Within DFT-r2SCAN, CuZr6N4 (Cmcm) is found to have an average QTAIM atomic volume of Cu of 22.4 Å3, an average QTAIM atomic volume of Zr of 13.6 Å3 and an average QTAIM atomic volume of N of 12.8 Å3.
Mg4Ag3 (R-3) was studied in DFT-r2SCAN, where its mean interband ε″ (800–2500 nm) equals 16.
Rb2U3WO12 (C2/m) was studied in r2SCAN+U, where its energy above the ground-state hull equals 47 meV/atom and its density equals 6.32 g cm⁻³.
YTeF (P4/nmm) was studied in DFT-r2SCAN, where its average partial charge on yttrium by Bader partitioning equals 2.04 e, its average partial charge on tellurium by Bader partitioning equals -1.17 e and its average partial charge on fluorine by Bader partitioning equals -0.87 e.
Ca2InRuO6 (P2_1/c) was studied in DFT-r2SCAN, where its largest sphere-integrated spin magnetic moment equals 1.59 μB and its stabilization energy of the best altermagnetic state over the best competing magnetic state equals -2.3 meV per magnetic atom.
Within GW (G0W0@r2SCAN), BaSr3Ti4O12 (P4/mmm) is found to have a spectral weight of the quasiparticle peak at the VBM of 0.73, a QP weight at the CBM of 0.75 and a theoretical band gap with SOC of 3.56 eV. In the lab, Ba0.25Sr0.75TiO3 (alloy, Pm-3m) shows a band gap of 3.4 eV (film, UV-vis spectrophotometry).
BaSrCuS3 (Cmcm) was studied in r2SCAN+rVV10, where its intraband plasma frequency equals 1.40 eV, its vF,rms equals 1.80 ×10⁵ m/s, its interconnect figure of merit ρλ equals 46.9 ×10⁻¹⁶ Ω m², its smallest intraband plasma frequency equals 0.45 eV, its ħω_p (max) equals 2.21 eV and its product of bulk resistivity and mean free path (ρ0λ) along the optimal axis equals 19.4 ×10⁻¹⁶ Ω m².
Rb5AuBi2 (R-3m) was studied in r2SCAN+rVV10, where its heat of formation equals -0.50 eV/atom.
Within r2SCAN+U+rVV10, Rb2NaTiCl6 (Immm) is found to have a heat of formation of -2.14 eV/atom.
Within r2SCAN+rVV10, RbLiSe (P4/nmm) is found to have a Rb 4p orbital occupancy per atom of 6.0, a DOS-weighted average of E − E_VBM over occupied Rb 4p states of -10.79 eV, a Se 4p orbital occupancy per atom of 5.4 and a DOS-weighted average of E − E_VBM over occupied Se 4p states of -0.97 eV.
Within DFT-r2SCAN, Ir6Zn5Si (Immm) is found to have an ε2^inter(3 eV) of 13 and an ε2^inter(5 eV) of 6.2.
Sr2ZnIrO6 (P-1) was studied in DFT-r2SCAN, where its closest Ir–O contact distance equals 1.93 Å, its closest Zn–O contact distance equals 2.05 Å and its closest Sr–O contact distance equals 2.54 Å.
Within r2SCAN+rVV10, C16H15BrN2O2 (Cc) is found to have a volume of 9.4 Å3/atom.
Within DFT-r2SCAN, Ca2LaSnN (P4/mmm) is found to have an average QTAIM atomic volume of Ca of 14.6 Å3, an average QTAIM atomic volume of La of 23.8 Å3, an average QTAIM atomic volume of Sn of 51.2 Å3 and an average QTAIM atomic volume of N of 18.4 Å3.
Sr2CuAu6Sn (C2/m) was studied in DFT-r2SCAN, where its volume equals 23.8 Å3/atom.
NaScVBr6 (P-31c) was studied in r2SCAN+U+rVV10, where its Sc quadrupolar coupling magnitude equals 0.282 MHz, its highest-frequency Sc NQR line equals 0.060 MHz, its V-site Vzz equals -0.133 ×10²¹ V/m², its EFG asymmetry (V) equals 0.00, its V quadrupolar coupling magnitude equals 0.167 MHz and its highest-frequency V NQR line equals 0.036 MHz.